DFT results

Hg3Zn3SSe5 (P3m1)
functional: vdW-DF-cx
E_form: -0.41 eV atom⁻¹

UCdO4 (Cmmm), +0.8% uniaxial strain along [001]
functional: BEEF-vdW
average volume per atom: 15.0 Å³ per atom
measured: unstrained UCdO4 (Cmmm): volume = 14.09 Å³/atom (diffraction)